crystal & symmetry & system & lab value & method & remark & volume [Å³/atom] \\
\hline
In$_4$BAs$_2$PSb$_2$ & #8 & biaxially strained by -0.8% in the (001) plane & - & r2SCAN meta-GGA & - & 27 \\
CaAlGa$_3$O$_7$ & #1 & - & - & GGA-PBEsol & - & 13 \\
cadmium sulfide (CdS) & #136 & ε_[110] = -1.2%, uniaxial & unstrained CdS (F-43m): volume = 24.81 Å³/atom (diffraction) & PET-MAD-S 1.6 (machine-learned potential) & - & 26 \\
Ta$_6$O & #12 & biaxially strained by -1.2% in the (001) plane & - & SevenNet-0 (machine-learned potential) & - & 17 \\
HfZrS4 & P2/m & - & - & rVV10 & - & 23 \\
LaOs$_2$B$_2$ & #70 & - & - & r²SCAN+rVV10 & - & 15 \\
MnAl$_3$ & #221 & at a pressure of 12 GPa & - & HSE06 hybrid DFT & doubtful & 14 \\
HfSn$_2$SSe$_5$ & #156 & - & - & rVV10 & - & 26 \\
YSeO$_3$F & #11 & - & - & SevenNet-l3i5 (machine-learned potential) & - & 17 \\
K$_2$MoOBr$_5$ & #107 & - & - & GGA-PBEsol & - & 29 \\
V$_3$Cu$_4$ & #191 & - & - & DFT-LDA & - & 12 \\
magnesium hexafluorotitanate (MgTiF$_6$) & #225 & - & - & r²SCAN+D3(BJ) & - & 14 \\
Pb$_4$AsSbBr$_2$ & #10 & - & - & N12-SX & - & 33 \\
MoNbAl$_6$ & #12 & - & - & r2SCAN meta-GGA & - & 15 \\
BaZnOSe & #63 & - & - & AM05 & - & 21 \\
NaAuBaTeSe & #3 & - & - & GGA-PBEsol & - & 32 \\
Cs$_2$RbBr$_3$F$_6$ & #12 & - & - & PET-MAD-S 1.6 (machine-learned potential) & - & 29 \\
Be$_2$AuGaSe$_4$ & #121 & - & - & MACE-MPA-0+D3(BJ) (machine-learned potential) & - & 20 \\
CuBO$_2$ & #122 & - & - & optB88-vdW & - & 8 \\
BaRuIrGe$_2$ & #22 & - & - & HISS & - & 21 \\
SnC & P3m1 & - & - & r2SCAN meta-GGA & - & 16 \\
BaPdGe$_3$ & #107 & at a pressure of 2 GPa & - & r2SCAN meta-GGA & - & 21 \\
ruthenium monosilicide (RuSi) & #62 & - & - & PET-OMAD-S (machine-learned potential) & - & 13 \\
GdGaO3 & R3c & - & - & r²SCANh & - & 11 \\
TiNi$_2$ & #227 & - & - & optB86b-vdW & - & 12 \\
CaYC4 & Cmmm & +2% uniaxial strain along [001] & - & HSE06 hybrid DFT & - & 15 \\
Li$_4$AgCl$_5$ & #160 & ε_[1-100] = -2%, uniaxial & - & GGA-PBEsol & - & 21 \\
Na2CaSiSe4 & I-42m & - & - & GGA-PBEsol & - & 23 \\
MgSnP$_2$O$_8$ & #12 & - & - & r²SCAN+rVV10 & - & 11 \\
CaZnAs & #12 & - & - & r²SCAN+rVV10+SOC & - & 22 \\
Ti$_2$TaAlC$_2$ & #186 & - & - & MS1 & - & 13 \\
K$_2$RbBiF$_6$ & #146 & biaxially strained by +1% in the (11-20) plane & - & GGA-PBEsol & - & 21 \\